Computed values

Within DFT-r2SCAN, a sheet of SnHfS2Se2 (remark: doubtful: the gap is so narrow that the bands may be crossed or inverted) is found to have a calculated minimum direct band gap of 0.595 eV.

HfGeO4 [Pc] was studied in HSE03, where its calculated minimum direct band gap equals 5.539 eV.

Hf2S3Se [P3m1] was studied in HSE06@PBE, where its calculated minimum direct band gap equals 2.292 eV.

Within GW (G₀W₀@PBE), Ga4TeSe3 [P3m1] (-3% biaxial strain in the (0001) plane) is found to have a calculated minimum direct band gap of 1.575 eV.

HgBe3S4 [P3m1, No. 156] was studied in HSE06@PBE, where its calculated minimum direct band gap equals 1.979 eV.

Ba4Hf3ZrO10S2 [P4mm, No. 99] (+2% equibiaxial strain in (001), other strain components zero) was studied in HSE06@PBE, where its calculated minimum direct band gap equals 3.587 eV.

Mg2CdZnO4 [Pm] (+1.6% biaxial strain in the (001) plane) was studied in GW (G₀W₀@PBE), where its calculated minimum direct band gap equals 2.414 eV.

Measurements on unstrained GaAs (ZnS type, F-43m) find a band gap of 1.35 eV (298 K). Within PBEsol0, zinc blende gallium arsenide (+1% uniaxial strain parallel to [110]) is found to have a calculated minimum direct band gap of 1.417 eV.

zirconium disulfide (ZrS2) [P4_2/nmc, No. 137] was studied in HSE06@PBE, where its calculated minimum direct band gap equals 2.027 eV.

Within GLLB-SC, HfZrO4 [Cmmm] (-1% biaxial strain in the (001) plane) is found to have a calculated minimum direct band gap of 6.854 eV.

Within HSE06@PBE, Cd2ZnSTe2 [Imm2, No. 44] is found to have a calculated minimum direct band gap of 1.510 eV.

Experiment gives unstrained BaS (NaCl type, Fm-3m) a smallest direct gap of 3.94 eV (single crystal, 2 K, direct gap at X point). BaS [P63/mmc] (+2.4% uniaxial strain along [1-100], other dimensions held) was studied in GW (G₀W₀@PBEsol), where its calculated minimum direct band gap equals 3.736 eV.

Sn5SiC6 [P31m, No. 157] was studied in DFT-HSE06, where its calculated minimum direct band gap equals 2.378 eV.

rhombohedral molybdenum disulfide (under an applied pressure of 2 GPa) was studied in PBE0@PBE, where its calculated minimum direct band gap equals 2.988 eV.

Hf3TiO8 [I-42m, No. 121] (under an applied pressure of 4 GPa) was studied in revTPSS, where its calculated minimum direct band gap equals 3.717 eV.

Within SCAN, InGaAl2O6 [R3, No. 146] is found to have a calculated minimum direct band gap of 3.746 eV.

When unstrained AlN (P63mc) is measured, the band gap is 6.0 eV (direct). Within HSEsol, wurtzite AlN [P63mc] (on the lattice of GaN) is found to have a calculated minimum direct band gap of 4.796 eV.

Within GW (G₀W₀@PBE), SnGeO4 [Pmn2_1, No. 31] ((010) plane strained biaxially by +2%) is found to have a calculated minimum direct band gap of 1.631 eV.

Experiment gives unstrained GaP (F-43m) a smallest direct gap of 2.78 eV (E0 end point of the alloy series). zinc blende gallium phosphide [F-43m, No. 216] (+2.4% equibiaxial strain in (001), other strain components zero) was studied in DFT-PBE, where its calculated minimum direct band gap equals 1.119 eV.

Within LAK, KAg3O2 [P-3m1, No. 164] is found to have a calculated minimum direct band gap of 1.623 eV.

C40 tungsten disilicide was studied in DFT-r2SCAN (remark: doubtful: the gap is so narrow that the bands may be crossed or inverted), where its calculated minimum direct band gap equals 0.811 eV.

Measurements on unstrained SnO (P4/nmm) find a smallest direct gap of 2.27 eV. Within LDA (VWN), tin monoxide (SnO) [Pmn2_1, No. 31] (-1% uniaxial strain parallel to [001]) is found to have a calculated minimum direct band gap of 1.902 eV.

ZrSnPtSe6 [R3, No. 146] ((0001) plane strained biaxially by +1.6%) was studied in DFT (LDA) (remark: doubtful: the gap is so narrow that the bands may be crossed or inverted), where its calculated minimum direct band gap equals 0.452 eV.

Within DFT-r2SCAN, SnGeSi2O8 [P2/m, No. 10] ((001) plane strained biaxially by +1.2%) is found to have a calculated minimum direct band gap of 2.676 eV.

Within HSE06@PBE, otavite (CdCO3) [R-3c] (+3% biaxial strain in the (0001) plane) is found to have a calculated minimum direct band gap of 5.256 eV.

Within DFT-PBEsol, GeSi2 [P3m1, No. 156] (-1% uniaxial strain parallel to [0001]) is found to have a calculated minimum direct band gap of 1.018 eV.

In the lab, PbSnO3 (Fd-3m) shows a band gap of 2.8 eV (powder, UV-vis diffuse reflectance). Within HSE06@PBE, cubic perovskite lead metastannate is found to have a calculated minimum direct band gap of 4.386 eV.

SnSi3O8 [P2/m, No. 10] (+0.75% uniaxial strain parallel to [001]) was studied in HSE06@PBE, where its calculated minimum direct band gap equals 4.950 eV.

Experiment gives ZnSe (P63mc) a band gap of 2.83 eV (wurtzite, 300 K). Within DFT-HSE06, wurtzite zinc selenide [P6_3mc, No. 186] is found to have a calculated minimum direct band gap of 2.554 eV.

Within DFT-PBE, MgCdSn2O6 [R3, No. 146] is found to have a calculated minimum direct band gap of 1.699 eV.

Within HSE06@PBE, Mg4HfSiO8 [C2/m, No. 12] (+2% uniaxial strain parallel to [010]) is found to have a calculated minimum direct band gap of 5.069 eV.

SnSi3 [R3m] (-3% uniaxial strain along [0001]) was studied in RPBE, where its calculated minimum direct band gap equals 0.185 eV.